Calculated properties

optB86b-vdW gives Rb2MnI6 (space group Fm-3m) a largest spin moment on one atom of 3.284 μB.
PBEsol+D3(BJ) predicts that C5N4 (space group R3c) (biaxially strained by +1% in the (11-20) plane) (remark: doubtful) has a hole mass (harmonic mean over directions) of 3.426 m_e.
r²SCAN predicts that HfRuGa2 (space group Cmcm) (using the HfCoGa2 cell parameters) has a mean distance to the nearest neighbour of 2.530 Å and a mean distance from the Ru site to its 9 nearest neighbours of 2.579 Å.
PBEsol+D3(BJ) predicts that K2LiGaF6 (space group Fm-3m) (under an applied pressure of 5 GPa) (remark: doubtful) has a hole mass (harmonic mean over directions) of 2.431 m_e.
HSE06 gives MgAl10O16 (space group R3m) (-0.8% uniaxial strain along [1-100]) a calculated smallest direct gap of 6.729 eV, an energy relative to the unstrained cell of 0.680 meV/atom and a uniaxial stress, positive in tension of -2.679 GPa.
WC predicts that SrMnF6 (space group P312) has a formation energy of -2.95 eV per atom.
PET-OMat-S (machine-learned potential) predicts that Cu2InSn (space group Pmmn) (input structure: Pmmn, No. 59) has a formation energy of 0.00 eV per atom.
LAK predicts that Sn2MgO3 (space group Pmn2_1) (biaxially strained by +2% in the (001) plane, cell otherwise fixed) has a hole mass (harmonic mean over directions) of 0.670 m_e and a median energy of the optical transitions of 4.545 eV.
PET-MAD-S 1.6 (machine-learned potential) predicts that SnGe2STe2 (space group P-3m1) (under an applied pressure of 3 GPa) has a volume of 24.6 Å³ per atom.
EAM (force field) predicts that PdAl (space group P213) has an elastic constant C11 of 53.39 GPa, an elastic constant C12 of 121.3 GPa and an elastic constant C44 of 8.70 GPa.
r²SCAN predicts that Ti3V2Hf3 (space group Immm) has a longest distance from Ti to its first shell of neighbours of 3.548 Å.
HSE06 predicts that In4NAs3 (space group P3m1) (uniaxial strain ∥ [0001]: +1%) has a density of states within about 0.2 eV of the Fermi level of 0.061 states/eV per atom, an energy relative to the unstrained cell of 0.877 meV/atom and a uniaxial stress, positive in tension of 1.062 GPa.
DD-RSH-CAM predicts that KTaO3 (space group Pm-3m) ([110], [001] shear strain component = +2.25%) has a calculated band gap of 4.21 eV. In experiments on unstrained KTaO3 (perovskite, Pm-3m), the band gap is 3.5 eV.
PET-OMat-S (machine-learned potential) gives Ba5Se4Te (space group I4/m) a lowest optical phonon at the zone centre (negative if imaginary) of 52.15 cm⁻¹.
AM05 predicts that PbBPO5 (space group P3_221) has a calculated band gap of 4.35 eV.
MS-PBEl gives Cd3Zn3Se5Te (space group P3m1) (biaxially strained by +1.6% in the (0001) plane, cell otherwise fixed) a mean electron effective mass of 0.09 electron masses.
PET-OMat-S (machine-learned potential) predicts that Gd2Cu2S5 (space group P42/m) has a formation energy of -1.15 eV per atom.
r²SCAN gives Ti (space group R-3m) a volume of 17.4 Å³ per atom. In the lab, Ti (P63/mmc) shows a volume of 17.64 Å³/atom (diffraction).
N12 gives Ta4MoTe10 (space group R3m) (remark: doubtful: it includes the strain energy of another functional's geometry) a formation energy of -0.37 eV per atom.
WC gives ZrRuSi (space group P-62m) ([1-100], [0001] shear strain component = +2.4%) a calculated band gap of 0.00 eV. Measurements on unstrained ZrRuSi (Fe2P type, P-62m) find a band gap of 0 eV (a metal, no gap).
GGA-PBEsol gives Mn3Pt (space group P-4m2) a volume of 12.6 Å³ per atom. In experiments on Mn3Pt (Pm-3m), the volume is 14.08 Å³/atom (diffraction).
vdW-DF-cx predicts that CdCrSi4O10 (space group P4/ncc) has a mean electron effective mass of 0.56 electron masses.
r²SCAN predicts that Sr2CuSb (space group Fm-3m) (using the Sr2AuSb cell parameters) has a shear modulus (Hill average) of 22.04 GPa, a Young's modulus (Hill average) of 49.88 GPa, an elastic constant C44 of 17.84 GPa, a transverse speed of sound in a polycrystal of 2.126 km/s and an elastic Debye temperature of 221.6 K.
SevenNet-0 (machine-learned potential) predicts that FeAl5 (space group P-62m) has a bulk modulus of 111 GPa.
HSE06 gives Fe2Co (space group P-3m1) (biaxially strained by -1.2% in the (0001) plane) a density of states within about 0.2 eV of the Fermi level of 0.260 states/eV per atom, a spin polarisation near the Fermi level of -25.03 % and a largest spin moment on one atom of 2.988 μB.
GGA-PBEsol predicts that Ir2ZnGa (space group Fm-3m) has a bulk modulus of 250 GPa.
BEEF-vdW gives Cu2Au3Ge (space group Cmmm) a calculated band gap of 0.00 eV.
PBEsol+DMFT predicts that TiMnPt2 (space group P4/mmm) (using the ZrMnPt2 cell parameters) has a largest lasting moment of a d shell in the paramagnet of 3.300 μB and a largest instantaneous moment of a d shell of 3.535 μB.
MACE-MPA-0 (machine-learned potential) predicts that CaMnO3 (space group Cmcm) has a volume of 17.1 Å³ per atom.
GGA-PBEsol gives CdSn4Se5 (space group I4/m) (+1.5% biaxial strain in the (001) plane, other dimensions held) a mean distance to the nearest neighbour of 2.901 Å, a shortest distance from Sn to its first shell of neighbours of 2.934 Å and a longest distance from Sn to its first shell of neighbours of 3.154 Å.
evGW0@r²SCAN predicts that BiN2F5 (space group Immm) (-1.5% biaxial strain in the (100) plane) has a calculated band gap of 7.16 eV.
evGW@r²SCAN gives Cu3ClI2 (space group Imm2) a calculated band gap of 2.57 eV.